Simulation summary

HSE06 run on C8H4CuN2O4 (Pnma, no. 62) finished: theoretical direct band gap = 2.26 eV
HSE06 run on AlCuCa2O5 (Ima2, no. 46) finished: theoretical direct band gap = 1.43 eV
HSE06 run on TiF4 (C2/c, no. 15) finished: theoretical direct band gap = 7.32 eV, theoretical fundamental gap including spin–orbit effects = 7.24 eV
HSE06 run on AgCuS2O8 (R-3, no. 148) finished: theoretical direct band gap = 1.39 eV
GW (G₀W₀@r2SCAN) run on ordered Hg0.2Cd0.8Te (R3m, no. 160) finished: theoretical direct band gap = 1.11 eV, renormalisation factor Z at the valence-band maximum = 0.74, quasiparticle renormalization factor Z at the CBM = 0.77, theoretical fundamental gap including spin–orbit effects = 0.86 eV, theoretical SOC-corrected minimum direct gap = 0.86 eV; vs measured: Hg0.2Cd0.8Te (alloy, F-43m): band gap 1.05 eV (300 K, optical transmission)
HSE06 run on ZnSiF6·6H2O (R-3, no. 148) finished: theoretical direct band gap = 7.72 eV, theoretical fundamental gap including spin–orbit effects = 7.39 eV
HSE06 run on GaTe (R3m, no. 160) finished: theoretical direct band gap = 1.44 eV, theoretical fundamental gap including spin–orbit effects = 0.87 eV, theoretical SOC-corrected minimum direct gap = 1.33 eV; vs measured: GaTe (P63/mmc): smallest direct gap 1.45 eV (film, optical transmission); GaTe (layered, C2/m): band gap 1.66 eV (300 K)
HSE06 run on VSr2N3 (Cmcm, no. 63) finished: theoretical direct band gap = 1.92 eV, theoretical fundamental gap including spin–orbit effects = 1.79 eV
HSE06 run on PuTl2KF6 (C2/m, no. 12) finished: theoretical direct band gap = 2.16 eV
r²SCAN run on Ho2Te4O11 (C2/c, no. 15) (remark: 4f levels left out) finished: theoretical direct band gap = 3.92 eV, theoretical fundamental gap including spin–orbit effects = 3.78 eV, theoretical SOC-corrected minimum direct gap = 3.89 eV
HSE06 run on BeCu2Br4 (I-42m, no. 121) finished: theoretical direct band gap = 3.62 eV, theoretical fundamental gap including spin–orbit effects = 3.60 eV
HSE06 run on Cd(NH2)I (Pmma) finished: theoretical direct band gap = 3.62 eV, theoretical fundamental gap including spin–orbit effects = 3.31 eV, theoretical SOC-corrected minimum direct gap = 3.45 eV
HSE06 run on Na8Bi2Te (Immm) finished: theoretical direct band gap = 0.48 eV, theoretical fundamental gap including spin–orbit effects = 0.00 eV
HSE06 run on SnCsI2Br perovskite (P4/mmm, no. 123) finished: theoretical direct band gap = 0.47 eV, theoretical fundamental gap including spin–orbit effects = 0.13 eV, theoretical SOC-corrected minimum direct gap = 0.13 eV; vs measured: SnCsI2Br (alloy, Pm-3m): band gap 1.41 eV (film, 295 K, diffuse reflectance); SnCsI2Br (phase not stated): optical gap 1.37 eV (Tauc plot)
HSE06 run on CaSeO4 (P21/c, no. 14) finished: theoretical direct band gap = 6.16 eV, theoretical fundamental gap including spin–orbit effects = 6.02 eV
HSE06 run on BiAgO2 (P21/m, no. 11) finished: theoretical direct band gap = 2.86 eV, theoretical fundamental gap including spin–orbit effects = 2.15 eV, theoretical SOC-corrected minimum direct gap = 2.78 eV
HSE06 run on Tl2Dy2NpS6 (C2/m) (remark: 4f levels left out) finished: theoretical direct band gap = 2.30 eV
HSE06 run on VTiCa2O6 (C2/m, no. 12) finished: theoretical direct band gap = 2.18 eV
HSE06 run on BeRbPO4 (Pna21, no. 33) finished: theoretical direct band gap = 7.08 eV, theoretical fundamental gap including spin–orbit effects = 7.08 eV
HSE06 run on V2NaO6H (C2/c, no. 15) finished: theoretical direct band gap = 4.65 eV, theoretical fundamental gap including spin–orbit effects = 4.60 eV
r²SCAN run on ScNaKF5 (C2/c, no. 15) finished: theoretical direct band gap = 7.39 eV
HSE06 run on Cu2GdO4 (I41/a, no. 88) finished: theoretical direct band gap = 1.90 eV
HSE06 run on ThLi2K2Se4 (C2/m, no. 12) finished: theoretical direct band gap = 2.94 eV, theoretical fundamental gap including spin–orbit effects = 2.86 eV, theoretical SOC-corrected minimum direct gap = 2.88 eV
r²SCAN run on Pu2ThCa3N6 (C2/m, no. 12) finished: theoretical direct band gap = 0.43 eV, theoretical fundamental gap including spin–orbit effects = 0.31 eV